Calculated properties

compound	space group	case	theory	computed band gap [eV]	observed
Ti2MoIrSi4	Pm, no. 6	biaxially strained by -3% in the (001) plane	r2SCAN meta-GGA	0.0	-
Ga6Al2TeSe7	P3m1, no. 156	biaxially strained by +1% in the (10-10) plane	r2SCAN+D3(BJ)	0.8	-
NbWS2Se2	-	freestanding sheet, +4.5% equibiaxial in-plane strain	DFT (PBE)	0.0	-
Cd5S4Se	Cm	+3% biaxial strain in the (010) plane, other dimensions held	r2SCAN meta-GGA	1.1	-
PbMgS2	P3m1	-	HSE06@PBE	1.8	-
MnSe	I-4m2, no. 119	(110) in-plane biaxial strain of +2%, no out-of-plane cell relaxation	SCAN	1.8	unstrained MnSe (NaCl type, Fm-3m): band gap = 2.5 eV
cubic LaAlO3	Pm-3m, no. 221	+2% uniaxial strain parallel to [001]	DFT (PBE)	3.2	unstrained LaAlO3 (R-3c): band gap = 5.6 eV (single crystal, optical measurement)
NaLiY2S4	Cm, no. 8	-	DFT-LDA	1.6	-